crystal	symmetry	system	method	remark	result	experiment
platinum diselenide	-	two-dimensional crystal, parallel-stacked bilayer, Se on top of Pt	HSE	-	calculated direct gap E_g,dir 1.694 eV	-
Ag₄CoCuSn₂	Pm	2:2 superlattice	GGA-PBEsol	-	magnetization M 0.17 μB per atom	-
V₆NiSi	P4̄m2	2:2 superlattice	GGA-PBE	-	calculated band gap E_g 0.00 eV	-
InGaSe2	-	sheet	LDA (VWN)	-	calculated band gap E_g 1.48 eV	-
Au₃CuSb₄	P2/m	-	r²SCAN	-	calculated band gap E_g 0.00 eV	-
WC-type tantalum monocarbide	-	-	r²SCAN	-	calculated band gap E_g 0.00 eV	-
ordered W₀.₅Mo₀.₅SSe	P3m1	-	GW (G0W0 from LDA)	doubtful	calculated band gap E_g 1.25 eV	W0.5Mo0.5SSe (alloy, P63/mmc): optical gap = 1.74 eV (nanostructure, UV-Vis absorbance)
InSe	-	sheet, two layers, turned 180°, Se over Se	r²SCAN	-	E_vac − E_CBM 4.42 eV	-
PdRuFe₄	Cmme	2:2 superlattice	GGA-PBE	-	spin polarisation of the electronic states near the Fermi level -15.40 %; largest atomic spin magnetic moment 2.741 Bohr magnetons	-
InGaO₃ II	-	-	MACE-MPA-0+D3(BJ) (machine-learned potential)	-	E_form -1.96 eV per atom	-
MnCoAs	F4̄3m	-	PET-OMat-S (machine-learned potential)	-	bulk modulus 137 GPa	-
NbSSe	-	two-dimensional crystal, bilayer, one layer rotated by 180°, Se directly above S	GGA-PBEsol	-	near-Fermi-level density of states (DOS, window half-width ≈ 0.2 eV) 0.895 states/eV per atom	-
ordered InI₀.₅Br₀.₅	Amm2	1:1 superlattice	GGA-PBEsol	-	average distance from Br to its 5 nearest neighbors 3.266 Å	-
aluminum antimonide	F4̄3m	-	GGA-PBE	-	cell volume per atom 30.1 Å³/atom	volume = 28.86 Å³/atom (diffraction)
ordered Ga₀.₅Al₀.₂₅In₀.₂₅As₀.₅Sb₀.₅	Pm	1:1 superlattice	PET-OMAD-S (machine-learned potential)	-	E_form -0.20 eV per atom	-
BiSbS₃	-	two-dimensional crystal, bilayer, one layer rotated by 180°, S directly above S	DFT-LDA	-	ionization potential 6.03 eV	-
Li₂Al₃Ag₃	Pmmn	2:2 superlattice	r²SCAN	-	E_form -0.15 eV per atom	-
molybdenum diselenide	-	two-dimensional crystal	HSE06@PBE	-	calculated band gap E_g 2.02 eV	-
Pt2GeSi	Pmc21	-	r²SCAN	doubtful: it includes the strain energy of another functional's geometry	E_form -0.57 eV per atom	-
CdSnNP	P3m1	-	GGA-PBEsol	-	calculated density 5.776 g cm⁻³; average nearest-neighbor distance 2.302 Å; a 3.742 Å; cell length c 6.546 Å; average Cd nearest-neighbor distance 2.255 Å	-
lead hafnate	P4mm	-	SevenNet-l3i5 (machine-learned potential)	-	E_form -2.57 eV per atom	-
WSeTe	-	sheet, two layers, turned 180°, Te over Se	vdW-DF	doubtful	ionization potential 5.59 eV	-
ordered MgTe₀.₅Se₀.₅	P4/mmm	1:1 superlattice	GLLB-SC	-	hole effective mass m_h* harmonically averaged over directions 0.388 m_0	-
CrMo	Cmme	2:2 superlattice	GGA-PBE	-	calculated band gap E_g 0.00 eV	-
CoCuAl₂	P4/mmm	-	GGA-PBE	-	E_form -0.41 eV per atom	-
vanadium ditelluride	-	two-dimensional crystal, bilayer, one layer rotated by 180°, Te directly above V	GGA-PBE	-	largest atomic spin magnetic moment 0.942 Bohr magnetons	-
ordered CoNiSi₁.₅Ge₀.₅	Pm	-	GGA-PBE	-	E_form -0.45 eV per atom	-
GeBiSbTe₄	-	two-dimensional crystal, bilayer, one layer rotated by 180°, Te directly above Ge	DFT-LDA	doubtful	E_vac − E_F 5.42 eV	-
ordered CdTe₀.₅Se₀.₅	P3m1	-	MACE-MPA-0 (machine-learned potential)	-	E_form -0.55 eV per atom	-
ordered In₀.₅Ga₀.₅S	-	two-dimensional crystal, untwisted bilayer, S facing a hollow of the other layer	rev-vdW-DF2	-	calculated band gap E_g 1.34 eV	-
Nb6GaSb	Pm-3	1 + 1 superlattice	DFT-LDA	doubtful	near-Fermi-level density of states (DOS, window half-width ≈ 0.4 eV) 1.059 states/eV per atom	-
ordered Ta₀.₅Nb₀.₅C	Pmm2	-	GGA-PBEsol	-	near-Fermi-level density of states (DOS, window half-width ≈ 0.4 eV) 0.740 states/eV per atom	-